Calculated properties

CoP2 [P21/c], on the r2SCAN structure | r2SCAN0 | calculated least direct gap 1.40 eV [measured: band gap = 0.34 eV (powder, temperature dependence of resistivity)]
tetragonal Na3SbS4 | HSEsol | formation energy -0.87 eV per atom
AlB2-type MgB2 | HSE06 hybrid DFT | formation energy -0.13 eV per atom [measured: formation enthalpy = -55.66 kJ/mol (calorimetry)]
Ni2SiO4 spinel | GGA-PBEsol | formation energy -1.55 eV per atom [measured: formation enthalpy = -328 kcal/mol, or -2.03 eV/atom (spinel, 298 K)]